Calculations on Na4Cl3Br (space group #139) (+1.5% equibiaxial strain in (100)) with WC yield a theoretical band gap of 4.5 eV.
With DFT (r2SCAN), we obtain for Ga2GeSiO7 (space group #8) an average ε∞ of 3.321 and a static refractive index n(0) averaged over directions of 1.822.
Calculations on CaH12O6Br2 (space group P321) (+1% uniaxial strain along [0001], other dimensions held) with HSE06@PBE yield a theoretical minimum vertical band gap of 5.498 eV.
Calculations on Mn2CuAuIn8 (space group #89) (+1% uniaxial deformation along [110]) with DFT-PBE yield a mean density of states in a window of roughly ±0.4 eV centred on EF of 0.547 states/eV per atom, an electron spin polarization in an energy window around EF of 1.75 %, a maximum spin magnetic moment on a single atom of 3.392 Bohr magnetons, an E_strained − E_unstrained of 0.364 meV atom⁻¹ and an applied uniaxial stress (σ > 0 for tension) of 0.668 GPa.
With DFT-PBE, we obtain for BaPbZr2O6 (space group #38) (+2.4% equibiaxial strain in (001)) an average volume per atom of 16 Å^3/atom.
Calculations on PbGeC2 (space group P-4m2) with DFT (r2SCAN) yield an electron effective mass of 0.07 m0.
With DFT-PBE, we obtain for Sb3AgSn (space group Cm) an average volume per atom of 26 Å^3/atom.
With GW (G0W0 from PBE), we obtain for cubic perovskite strontium zirconate (pressure: 3 GPa) a theoretical minimum vertical band gap of 5.288 eV.
Calculations on La3Mn4Ni9B2 (space group P6/mmm) with DFT-PBE yield a maximum spin magnetic moment on a single atom of 3.270 Bohr magnetons.
Calculations on Ga2InN3 (space group #71) (lattice fixed to that of Sc2InN3) with DFT-PBE (remark: without LO-TO splitting) yield an ω_max(Γ) of 467 cm⁻¹.
Calculations on Sc6GaC2Bi (space group #123) (+3% uniaxial deformation along [001]) with TPSS yield a mean density of states in a window of roughly ±0.2 eV centred on EF of 0.523 states/eV per atom.
With DFT (r2SCAN), we obtain for hexagonal tantalum disilicide an average volume per atom of 14 Å^3/atom. In the lab, it shows a volume of 14.47 Å³/atom (diffraction).
With DFT-PBEsol, we obtain for Ga3PAs2 (space group P3m1) (+3.38% shear strain between [1-100] and [0001]) a theoretical band gap of 0.7 eV.
Calculations on HfNb2TiO8 (space group #35) (+1.5% equibiaxial strain in (010)) with LAK (remark: doubtful: the average over energy may be far from the value at the Fermi level itself, and can even change the other way) yield a mean density of states in a window of roughly ±0.4 eV centred on EF of 0.371 states/eV per atom.
Calculations on rock-salt scandium nitride (space group #225) with DFT (LDA) yield an average volume per atom of 11 Å^3/atom. Experiment gives it a volume of 10.94 Å³/atom (diffraction).
Calculations on Pt3NiGeSi3 (space group Pm) (at 4 GPa) with SevenNet-l3i5 (machine-learned potential) yield an average volume per atom of 15 Å^3/atom.
With GLLB-SC, we obtain for a 2D form of WMoSe4 (lattice fixed to that of WMoS4) an electron effective mass of 0.63 m0.
With MACE-MPA-0+D3(BJ) (machine-learned potential), we obtain for zirconium nitride iodide (space group #166) (-0.5% equibiaxial strain in (0001)) an E_strained − E_unstrained of 0.722 meV atom⁻¹ and a mean in-plane stress (negative in compression) of -1.129 GPa.
With DFT-PBE, we obtain for HgLaTe2 (space group R-3m) an average volume per atom of 36 Å^3/atom.
Calculations on AuCuSn8 (space group #21) (-0.8% uniaxial deformation along [010]) with SevenNet-0 (machine-learned potential) yield an average volume per atom of 25 Å^3/atom.
With LAK, we obtain for Pb2WO5 (space group #12) an electron effective mass of 1.09 m0.
Calculations on MgZnSi2O6 (space group #146) with DFT (LDA) yield a directionally averaged hole effective mass (harmonic mean) of 2.137 m0.
Calculations on Al2Ge2O5 (space group #164) with DFT (LDA) yield an enthalpy of formation of -2.0 eV atom⁻¹.
Calculations on Ge5SiN8 (space group #82) (+1% equibiaxial strain in (001)) with PET-OMAD-S (machine-learned potential) yield an E_strained − E_unstrained of 1.714 meV atom⁻¹ and a mean in-plane stress (negative in compression) of 2.512 GPa.